Simulation summary

## Ta2Si [I4/mcm], +1.5% biaxial strain in the (001) plane, other dimensions held
PBE results
density of states within about 0.2 eV of the Fermi level: 0.569 states/eV per atom

## In₂ScYN₄ [Cm]
PBEsol results
calculated smallest direct gap: 1.205 eV

## NiCo₅ [P2/m]
EAM (force field) results
volume: 11.6 Å³ per atom

## MnPS₃ (manganese thiophosphate) [C2/m], +1.5% axial strain in the [010] direction
rev-vdW-DF2 results
lattice constant a: 5.965 Å
lattice constant b: 10.55 Å
lattice constant c: 6.666 Å
density: 3.011 g/cm³
mean distance to the nearest neighbour: 2.150 Å
shortest distance from P to its first shell of neighbours: 2.042 Å
experimental value: MnPS3 (C2/m): a = 6.083, b = 10.534, c = 6.801 Å (powder XRD refinement, on the paper's own axes)

## NbHfCl₆ [Fm3̄m]
SevenNet-0 (machine-learned potential) results
volume: 30.2 Å³ per atom

## LiNbO3 [Pnma]
PBE results
remark: doubtful: it includes the strain energy of another functional's geometry
energy relative to the Pm-3m structure: -127.6 meV/atom

## berndtite (tin(IV) sulfide) [P3̄m1]
r²SCAN+rVV10 results
volume: 22.9 Å³ per atom

## Ti2CoCu [P4/mmm], -2% uniaxial strain along [100]
PET-OMat-S (machine-learned potential) results
volume: 13.7 Å³ per atom